Computed values

We ran r2SCAN+rVV10 on Tl₆PbI₁₀ (P3̄1c, no. 163) and found that its net magnetic moment μ is 0.00 Bohr magnetons per atom. When BaNdFe2O5 (P4/mmm) is measured, the volume is 13.44 Å³/atom (diffraction). We ran r2SCAN+U on BaNdFe₂O₅ (P4/mmm, no. 123) and found that its volume per atom is 13.3 A^3/atom. When ordered K₀.₅Li₀.₅F (Pna2₁, no. 33) is calculated with HSE06, the theoretical band gap Eg is 8.67 eV. We ran PBE on RbI₂Cl (Pnma, no. 62) and found that its mass per unit volume is 3.64 g/cm3 and its cohesive energy is 2.18 eV atom⁻¹. When Ag₂RuAsO₆ (P1, no. 1) is calculated with r2SCAN, the net magnetic moment μ is 0.00 Bohr magnetons per atom. We ran the learned potential PET-MAD, at its own relaxed structure and not DFT's on Th₆Ir₂Al (Immm, no. 71) and found that its volume after relaxation with a machine-learning potential only is 26.96 A^3/atom, its MLIP formation energy of the MLIP-relaxed structure is -0.579 eV atom⁻¹ and its energy above the hull after geometry optimization with a machine-learning force field alone is 80 meV atom⁻¹. We ran a fit to the RPA's screening (on r2SCAN's bands) on InTeCl (P21/c) and found that its range-separation parameter of the model dielectric function is 1.17 Å⁻¹. We ran PBE on C15 GdNi₂ and found that its formation enthalpy is -0.41 eV atom⁻¹. When Sr₂Cu₂CoO₂S₂ (I4/mmm, no. 139) is calculated with r2SCAN linear response, the linear-response Curie–Weiss temperature ΘCW is -566 K. We ran HSE06 on Ba2PtH6 (I4/mmm) and found that its theoretical minimum direct band gap is 2.04 eV, its mass per unit volume is 5.90 g/cm3 and its energy above the lowest-energy combination of other phases is 78 meV atom⁻¹. When Cs₂As₄O₇ (C2, no. 5) is calculated with r2SCAN, the volume per atom is 21.9 A^3/atom. We ran r2SCAN+U+rVV10 fit to orders, mean field on CrVCl₄ (C2/c, no. 15) (transition: Néel) and found that its mean-field Néel temperature T_N from energy mapping is 451 K. We ran r2SCAN on CaPbLu₂O₅ (Cmcm, no. 63) and found that its volume per atom is 14.4 A^3/atom. When iron oxyfluoride (C2, no. 5) is calculated with r2SCAN+U, the formation enthalpy is -2.04 eV atom⁻¹. We ran r2SCAN+rVV10 on vanadium tetrabromide (Cmmm, no. 65) and found that its mass per unit volume is 4.44 g/cm3, its energy above the lowest-energy combination of other phases is 6 meV atom⁻¹ and its cohesive energy is 3.10 eV atom⁻¹. When Mn₆FeIr₃ (I4₁md, no. 109) is calculated with r2SCAN, the mass per unit volume is 11.73 g/cm3, the energy above the lowest-energy combination of other phases is 18 meV atom⁻¹, the cohesive energy is 4.89 eV atom⁻¹ and the N(EF) is 0.50 per eV per atom.